| Compound | Space group | Case | measured | Method | Remark | Result |
|---|---|---|---|---|---|---|
| Ni1 Ru2 | #71 | - | - | DFT-r2SCAN | - | mass per unit volume 11.45 g/cm³; average nearest-neighbor distance ⟨dNN⟩ 2.594 Å; cell parameter a 2.665 Å; b-axis length 3.646 Å; lattice parameter c 7.785 Å; ⟨d⟩ from the Ru site to its 12 NNs 2.613 Å |
| Re1 Ti1 | #65 | - | - | DFT (LDA) | - | mass per unit volume 13.41 g/cm³; average nearest-neighbor distance ⟨dNN⟩ 2.607 Å; cell parameter a 3.049 Å; b-axis length 4.494 Å; lattice parameter c 4.231 Å; ⟨d⟩ from the Re site to its 8 NNs 2.661 Å |
| Fe2Pt3 | R-3m | spins alternating (11-20) planes | - | DFT (LDA) | doubtful | mass per unit volume 17.51 g/cm³; average nearest-neighbor distance ⟨dNN⟩ 2.506 Å |
| Sn3S2Te | I4/mmm | - | - | DFT (LDA) | - | mass per unit volume 5.909 g/cm³; average nearest-neighbor distance ⟨dNN⟩ 2.842 Å; cell parameter a 4.185 Å; lattice parameter c 17.58 Å; ⟨d⟩ from the Sn site to its 6 NNs 2.952 Å |
| ordered In0.5Ga0.5Se | #187 | - | - | PBE+D3(BJ) | - | mass per unit volume 5.288 g/cm³; average nearest-neighbor distance ⟨dNN⟩ 2.559 Å; cell parameter a 3.906 Å; lattice parameter c 16.28 Å; ⟨d⟩ from the Se site to its 3 NNs 2.574 Å |
| Al1 As1 Ga1 N1 | #25 | - | - | DFT-PBE | - | mass per unit volume 4.647 g/cm³; average nearest-neighbor distance ⟨dNN⟩ 2.115 Å; cell parameter a 3.526 Å; b-axis length 3.677 Å; lattice parameter c 5.115 Å; ⟨d⟩ from the As site to its 4 NNs 2.401 Å |
| ordered MgS0.6Te0.4 | #119 | - | - | DFT-PBE | - | mass per unit volume 2.900 g/cm³; average nearest-neighbor distance ⟨dNN⟩ 2.580 Å; cell parameter a 4.295 Å; lattice parameter c 29.35 Å; ⟨d⟩ from the Mg site to its 4 NNs 2.608 Å |
| N2 S6 Ti1 | #43 | - | - | DFT-PBE | - | mass per unit volume 1.561 g/cm³; average nearest-neighbor distance ⟨dNN⟩ 1.776 Å; cell parameter a 9.568 Å; b-axis length 13.80 Å; lattice parameter c 17.29 Å; ⟨d⟩ from the N site to its 4 NNs 2.020 Å |
| Al11 Ta2 Ti3 | #99 | ε_[100] = +3.6%, uniaxial | - | DFT-PBEsol | - | mass per unit volume 5.244 g/cm³; average nearest-neighbor distance ⟨dNN⟩ 2.770 Å; shortest bond length from Al to its first coordination sphere 2.745 Å; longest Al bond length in the first coordination shell 2.946 Å; mean transverse strain ε_trans -0.956 % |
| hydrogen bromide phase III | - | - | a = 6.12, b = 5.44, c = 5.614 Å (diffraction, on the paper's own axes); HBr (cubic, Fm-3m): density = 2.78 g/cm³ (100 K) | rev-vdW-DF2 | - | mass per unit volume 3.017 g/cm³; average nearest-neighbor distance ⟨dNN⟩ 1.478 Å; b-axis length 5.229 Å; lattice parameter c 5.376 Å; average distance from the Br site to the atoms in its nearest-neighbour shell 1.478 Å |
| Ge1 Ir2 Pd2 Si3 | #6 | - | - | DFT-PBE | - | mass per unit volume 10.26 g/cm³; average nearest-neighbor distance ⟨dNN⟩ 2.441 Å; cell parameter a 5.519 Å; b-axis length 3.582 Å; lattice parameter c 6.178 Å; ∠(a, c) of the conventional cell 90.65 ° |
| W2Hf2S5Se3 | P3m1 | - | - | PBE+D3(BJ) | - | mass per unit volume 7.701 g/cm³; average nearest-neighbor distance ⟨dNN⟩ 2.518 Å; cell parameter a 3.358 Å; lattice parameter c 24.77 Å; ⟨d⟩ from the Hf site to its 6 NNs 2.593 Å |